First-principles data

| Crystal | Space group | Case | Functional | Remark | Result | measured |
|---|---|---|---|---|---|---|
| cesium zinc arsenide (Cs4ZnAs2) | R-3m, no. 166 | - | DFT (LDA) | - | volume 41.1 Å³/atom | - |
| RbRhSe2 | R3m | - | MS1 | - | hole mass (harmonic mean over directions) 1.380 m_e | - |
| ordered CuGaS0.5Te1.5 | C2, no. 5 | under biaxial strain of +1% in the (001) plane | N12 | - | energy relative to the unstrained cell 1.217 meV/atom; mean in-plane stress, positive in tension 0.922 GPa | - |
| BaPdLiGa intermetallic | R3m, no. 160 | fixed BaPdCuGa cell | PET-OMat-S (machine-learned potential) | without LO-TO splitting | top optical phonon 381 cm-1 | - |
| barium nickel silicide (BaNi2Si) | R-3m, no. 166 | - | DFT (PBEsol) | - | bulk modulus 78 GPa | - |
| delafossite AgAlO2 | R-3m | at 12 GPa | r2SCAN+rVV10 | - | calculated band gap 2.04 eV | AgAlO2 (R-3m) at ambient pressure: optical gap 3.6 eV (powder, diffuse reflectance) |
| zirconium orthogermanate | Cmmm, no. 65 | - | rigid-ion Morse (force field) | without LO-TO splitting | top optical phonon 956 cm-1 | ZrGeO4 (I41/a): highest zone-centre phonon 802 cm⁻¹ (powder, Raman spectroscopy) |
| rhodium(III) fluoride | R-3c, no. 167 | - | DFT (PBEsol) | - | bulk modulus 64 GPa | - |
| Rb3MoO3F3 | R3, no. 146 | - | DFT (PBEsol) | - | elastic constant C33 35.47 GPa; elastic constant C44 15.91 GPa; Poisson's ratio (Hill average) 0.325; longitudinal speed of sound in a polycrystal 3.476 km/s; transverse speed of sound in a polycrystal 1.768 km/s; elastic Debye temperature 221.9 K | - |
| WCo3Al2 | P4/mmm | - | r2SCAN+rVV10 | - | density of states within about 0.2 eV of the Fermi level 0.389 states/eV per atom | - |
| nickel silver antimonide (Ni4AgSb) | C2/m, no. 12 | - | DFT (r2SCAN) | - | lowest optical phonon at the zone centre (negative if imaginary) 40.81 cm⁻¹ | - |
| indium gallium aluminum nitride (InGaAlN3) | Cm, no. 8 | - | hybrid DFT (HSE06) | - | calculated band gap 2.44 eV | - |
| BaHfSb2O8 | C2/m | - | DFT (PBEsol) | - | elastic Debye temperature 269.1 K | - |
| Sc2Y | P6/mmm | - | DFT (LDA) | - | calculated band gap 0.00 eV | - |
| Mg2In2I3BrCl2 | Fmmm | - | DFT (r2SCAN) | doubtful: the cell and its end members may not have kept one structure | energy of mixing from MgInBr2Cl and MgInI2Cl in the P4/mmm structure 6.499 meV/atom | - |
| Sn4CdTe5 | I4/m | - | PET-OMat-S (machine-learned potential) | - | shear modulus (Hill average) 18.65 GPa; Young's modulus (Hill average) 48.43 GPa; Poisson's ratio (Hill average) 0.298; longitudinal speed of sound in a polycrystal 3.200 km/s; transverse speed of sound in a polycrystal 1.715 km/s; elastic Debye temperature 179.4 K | - |